| Formula | Symmetry | Case | Theory | Remark | Result | experiment |
|---|---|---|---|---|---|---|
| FeMnTi2 | Pm-3m | - | DFT-LDA | - | magnetization M 0.08 μB/atom | - |
| InMo3O9 | P6mm | +2.4% uniaxial strain along [0001] | PBEsol+SOC | - | magnetization M 0.07 μB/atom | - |
| ZnMgGe | P63/mmc | - | PET-OMAD-S (machine-learned potential) | - | ΔHf -0.07 eV atom⁻¹ | - |
| rhombohedral NiLaO3 | - | - | r2SCAN meta-GGA | - | mean atomic volume 11.1 A^3/atom | volume = 11.30 Å³/atom (diffraction) |
| RhNiMnTa | I-4m2 | +0.75% uniaxial strain along [001] | r2SCAN meta-GGA | - | density of states within about 0.4 eV of the Fermi energy 0.715 states/eV per atom; highest spin moment of any atom 3.220 Bohr magnetons | - |
| TlAu2PO4 | I-42m | - | GGA-PBEsol | - | effective mass of electrons 0.48 m0 | - |
| ZnMg4S5 | R3m | +1.5% uniaxial strain along [11-20] | HSE06 hybrid DFT | - | calculated direct band gap 3.833 eV; strain energy Es 0.934 meV atom⁻¹; uniaxial stress σ (positive in tension) 0.935 GPa | - |
| silver copper sulfide | Cmcm | -1% biaxial strain in the (001) plane | r2SCAN meta-GGA | without LO-TO splitting | highest phonon wavenumber at q = 0 (without LO–TO splitting) 303 cm-1 | - |